First-principles data

1. Rb2KTlCl4 [P2/m, No. 10], lattice parameters set to Rb2KTlBr4 values: LDA calculated minimum vertical band gap 3.850 eV
2. hexagonal diamond Si [P63/mmc, No. 194]: r2SCAN calculated minimum vertical band gap 1.381 eV [expt.: Si (phase not stated): smallest direct gap 3.4 eV (4.2 K, at the Γ point)]
3. ordered Ga0.8Al0.2N [R3m, No. 160]: HSE06 calculated minimum vertical band gap 3.332 eV, reciprocal of the direction-averaged inverse hole effective mass 0.506 mₑ [expt.: Ga0.8Al0.2N (alloy, P63mc): band gap 3.81 eV (film, photoluminescence peak)]
4. MgZn2S2Te [P3m1, No. 156]: mBEEF calculated minimum vertical band gap 1.217 eV
5. PSF3 [Pmn21, No. 31], under 1.5 GPa pressure: LDA calculated minimum vertical band gap 4.289 eV
6. w-AlN, +3.38% [0001]/[11-20] shear strain: B3LYP calculated minimum vertical band gap 6.165 eV [expt.: unstrained AlN (hexagonal, P63mc): band gap 6.28 eV (0 K)]
7. Sr2CaPbTe4 [P2/m, No. 10], [001] axis strained by +1.5%, remaining dimensions unchanged: evGW0@r2SCAN calculated minimum vertical band gap 3.135 eV
8. ordered Ge0.75Si0.25O2 [Cmmm, No. 65]: WC calculated minimum vertical band gap 2.397 eV
9. CCl2F2 [Fdd2], at 3 GPa: r2SCAN+D3(BJ)-ATM calculated minimum vertical band gap 5.930 eV
10. Sb4O2S2TeSe [Cm, No. 8]: DD-r2SCANH calculated minimum vertical band gap 1.335 eV
11. BaAu2O2 [I41/amd]: mTASK calculated minimum vertical band gap 2.773 eV
12. NaGeO6I [P312]: sX-LDA calculated minimum vertical band gap 5.538 eV